DFT results

Q: What does SevenNet-0 (machine-learned potential) give for Sc3Cu4 in I4/mmm?
A: The elastic stiffness constant C44 is 33.62 GPa, the Poisson's ratio νH in the Hill approximation is 0.386, the longitudinal wave velocity of the polycrystalline aggregate is 4.854 km/s, the transverse elastic wave velocity in the polycrystal is 2.094 km/s and the Debye temperature from elastic constants is 276.4 K.

Q: What does rev-vdW-DF2 give for SnTaS4 in P-6m2?
A: The lowest ω_opt(Γ) (< 0 if imaginary) is -35.76 cm-1.

Q: What does PBEsol+DMFT give for VHf3O8 in Pm?
A: The maximum dynamically screened moment of a d shell in the paramagnetic state is 0.984 Bohr magnetons and the highest instantaneous on-site magnetic moment of the d electrons is 1.552 Bohr magnetons.

Q: What does GGA-PBEsol give for a 2D sheet of SnO2?
A: The CBM effective mass is 0.35 m₀.

Task: estimate the GGA-PBEsol result for Ga3NAs2 in I-4m2 (+1.6% biaxial strain in the (001) plane).
Answer: volume 18.6 Å^3/atom

Q: What does r²SCAN give for ZnPd2Pt5 in I4/mmm (-2.4% biaxial strain in the (100) plane)?
A: The density of electronic states g(E) within roughly 0.2 eV on either side of the Fermi level is 0.927 states/eV per atom, the E_strain is 13.74 meV atom⁻¹ and the mean in-plane stress σ∥ (positive = tensile) is -6.424 GPa.

Task: estimate the HSE result for Ni3PtSiGe in P-6m2 (remark: doubtful: it includes the strain energy of another functional's geometry).
Answer: ΔEf -0.36 eV atom⁻¹

Task: estimate the GGA-PBEsol result for LaNaSi2O6 in P4/mmm.
Answer: calculated bandgap 3.21 eV

Task: estimate the r²SCAN result for Ti3AlN in Pm-3m (-1.5% biaxial strain in the (111) plane).
Answer: lattice constant a 4.104 angstrom, density 4.439 g/cm^3, average nearest-neighbor distance 2.215 angstrom, minimum first-shell coordination distance d_min of N 2.052 angstrom, maximum distance from N to its first-shell neighbors 2.052 angstrom and εzz (z normal to the (111) plane) 2.013 %
In experiments on unstrained Ti3AlN (Pm-3m), a = 4.112 Å (powder).

Task: estimate the HSEsol result for 3R-CuCNS.
Answer: calculated Eg (direct) 3.549 eV
Measurements on CuCNS (rhombohedral beta-CuCNS, R3m) find a smallest direct gap of 3.84 eV (film, UV-vis absorption).

Q: What does GGA-PBEsol give for MnAu6Ag2 in C2/m (-2.4% biaxial strain in the (100) plane)?
A: The total magnetic moment per atom is 0.47 μ_B/atom.

Task: estimate the BEEF-vdW result for BaAgZn6 in P4/mmm.
Answer: volume 22.2 Å^3/atom

Q: What does GLLB-SC give for AlCsSe2O8 in P-3m1 (at 8 GPa)?
A: The reciprocal of the direction-averaged inverse hole effective mass is 2.647 m₀.

Q: What does MACE-MPA-0 (machine-learned potential) give for ZnCaBaSe3 in P1 (P1 order with 61% unlike pairs)?
A: The relative energy vs. Cmcm ordering is 44.29 meV atom⁻¹.

Q: What does rMS-RPBEl give for ordered Au2Al0.5Ga0.5 in Pmc21 (remark: doubtful: it includes the strain energy of another functional's geometry)?
A: The ΔEf is -0.29 eV atom⁻¹.

Q: What does r²SCAN+SOC give for WTa2Ge2 in P4/mbm (-1.5% biaxial strain in the (001) plane)?
A: The density of electronic states g(E) within roughly 0.2 eV on either side of the Fermi level is 0.483 states/eV per atom, the E_strain is 7.897 meV atom⁻¹ and the mean in-plane stress σ∥ (positive = tensile) is -5.310 GPa.

Q: What does r²SCAN+rVV10 give for Co2V3 in C2/c?
A: The density of electronic states g(E) within roughly 0.4 eV on either side of the Fermi level is 1.195 states/eV per atom.

Q: What does SevenNet-l3i5 (machine-learned potential) give for Pb4AgAu3 in R3m?
A: The lowest ω_opt(Γ) (< 0 if imaginary) is -28.44 cm-1.

Q: What does rMGGAC give for C7H5IO2 in P21 (at 4.5 GPa)?
A: The reciprocal of the direction-averaged inverse hole effective mass is 1.153 m₀.

Task: estimate the rVV10 result for SiS2 in P42/nmc (on the lattice of GeS2).
Answer: calculated bandgap 1.44 eV

Task: estimate the GGA-PBEsol result for PbMn3Ge2 in P6/mmm.
Answer: density 9.071 g/cm^3, average nearest-neighbor distance 2.503 angstrom, lattice constant a 5.306 angstrom, cell parameter along the c axis 3.884 angstrom and avg. NN distance at the Pb site (6 neighbors) 2.653 angstrom

Q: What does GGA-PBEsol give for Zn2MnSrBaAs2O2 in I4mm (-0.5% biaxial strain in the (001) plane)?
A: The density of electronic states g(E) within roughly 0.2 eV on either side of the Fermi level is 0.343 states/eV per atom, the spin polarization near the Fermi level is -74.45 %, the largest atomic spin magnetic moment is 3.928 Bohr magnetons, the E_strain is 0.428 meV atom⁻¹ and the mean in-plane stress σ∥ (positive = tensile) is -0.645 GPa.

Q: What does WC give for SnSiNi6Ge4 in P6/mmm (remark: doubtful)?
A: The density of electronic states g(E) within roughly 0.4 eV on either side of the Fermi level is 0.579 states/eV per atom.

Task: estimate the HSE03 result for InSiTe3 in P-31m.
Answer: calculated bandgap 0.81 eV

Task: estimate the HSE result for PtCoMg4Ba2 in Pm.
Answer: calculated bandgap 0.00 eV

Q: What does GGA-PBEsol give for W2VSi6 in Immm (+0.8% uniaxial strain along [100])?
A: The density of electronic states g(E) within roughly 0.2 eV on either side of the Fermi level is 0.301 states/eV per atom, the E_strain is 0.664 meV atom⁻¹ and the stress along the uniaxial loading direction (positive for tension) is 2.110 GPa.

Q: What does GGA-PBEsol give for TaRb2Br6 in Fm-3m?
A: The volume is 31.7 Å^3/atom.

Task: estimate the HSEsol result for ordered Ga0.25Al0.75As in R3m (-3% biaxial strain in the (0001) plane, other dimensions held).
Answer: calculated bandgap 1.73 eV
In the lab, unstrained Ga0.25Al0.75As (alloy, F-43m) shows a band gap of 2.0 eV (300 K, indirect, Schottky barrier photoresponse).

Q: What does r²SCAN+rVV10 give for CoSr2O2Cl2 in I4/mmm?
A: The lattice constant a is 4.029 angstrom, the cell parameter along the c axis is 15.09 angstrom, the density is 4.572 g/cm^3 and the average nearest-neighbor distance is 2.383 angstrom.
Measurements on it find a = 4.063, c = 15.125 Å (powder X-ray diffraction).

Q: What does HSE12s give for delta-WC (-3% uniaxial strain along [11-20])?
A: The density of electronic states g(E) within roughly 0.2 eV on either side of the Fermi level is 0.091 states/eV per atom, the E_strain is 22.72 meV atom⁻¹ and the stress along the uniaxial loading direction (positive for tension) is -24.50 GPa.

Task: estimate the PET-MAD-S 1.6 (machine-learned potential) result for Bi2ZnZr6 in P-62m (remark: without LO-TO splitting).
Answer: ω_max(Γ) 238 cm-1

Task: estimate the MACE-MPA-0 (machine-learned potential) result for Al2Mg3O6 in R3m.
Answer: elastic stiffness constant C44 49.06 GPa, Poisson's ratio νH in the Hill approximation 0.365, longitudinal wave velocity of the polycrystalline aggregate 8.379 km/s, transverse elastic wave velocity in the polycrystal 3.864 km/s and Debye temperature from elastic constants 583.6 K